We ran DFT-PBEsol on Fe3SO6 (No. 146) and found that its average DOS within approximately ±0.2 eV of the Fermi level is 0.713 states/eV per atom, its degree of spin polarisation around E_F is -82.21 % and its largest local spin magnetic moment μ_spin is 3.605 μB. We ran DFT-PBE on GeSiO4 (Cmmm) (+0.5% uniaxial strain along [100]) (remark: without LO-TO splitting) and found that its ω_max(Γ) is 842 cm^-1. We ran rSCAN on BaCaTi2O6 (No. 38) and found that its directional harmonic mean hole mass ⟨1/m_h*⟩⁻¹ is 1.282 m0. We ran PW91 on TaNb3C4 (C2/m) (at 4.5 GPa) and found that its average DOS within approximately ±0.2 eV of the Fermi level is 0.361 states/eV per atom. We ran PET-OMat-S (machine-learned potential) on CoCuGe2 (Pnnm) and found that its V/N is 14.6 Å^3/atom. When TiSSe (No. 164) (uniaxial [1-100] strain of +2%) is calculated with PBE+D3(BJ), the V/N is 19.4 Å^3/atom. When RbLuSbI (No. 160) (external pressure of 4 GPa) is calculated with DFT-r2SCAN, the V/N is 33.9 Å^3/atom. When half-Heusler MgLiN is calculated with LAK, the V/N is 10.1 Å^3/atom. We ran DFT-PBEsol on marcasite-type cobalt diarsenide (uniaxial [100] strain of -1%) and found that its average DOS within approximately ±0.2 eV of the Fermi level is 0.343 states/eV per atom. When a sheet of Ga4TeSe2S is calculated with WC, the directional harmonic mean hole mass ⟨1/m_h*⟩⁻¹ is 0.212 m0. We ran DFT (LDA) on CuPt-type InGaP2 (under biaxial strain of -1% in the (0001) plane) and found that its V/N is 22.0 Å^3/atom. When ZrPtSi (No. 216) is calculated with DFT-PBEsol, the calculated density is 9.329 g/cc, the average nearest-neighbor distance ⟨d_NN⟩ is 2.629 Å, the a-axis length is 6.072 Å and the average distance from the Zr site to its 4 nearest neighbors is 2.629 Å. When Ga5PAs4 (No. 82) (under biaxial strain of -0.75% in the (001) plane) is calculated with DFT-PBE, the energy difference ΔE with respect to the unstrained lattice is 0.931 meV atom⁻¹ and the direction-averaged in-plane stress σ_ip (positive for tension) is -0.856 GPa. When SrSnO3 (strontium stannate) (No. 148) is calculated with DFT-PBEsol, the V/N is 14.6 Å^3/atom. As measured, SrSnO3 (Pnma) has a volume of 13.13 Å³/atom (diffraction). When Pb2ZrTiO6 (Imm2) is calculated with LAK, the CBM effective mass is 1.00 m0. When SrAl2PbO6 (No. 123) is calculated with rSCAN (remark: doubtful: it includes the strain energy of another functional's geometry), the formation energy is -2.51 eV atom⁻¹.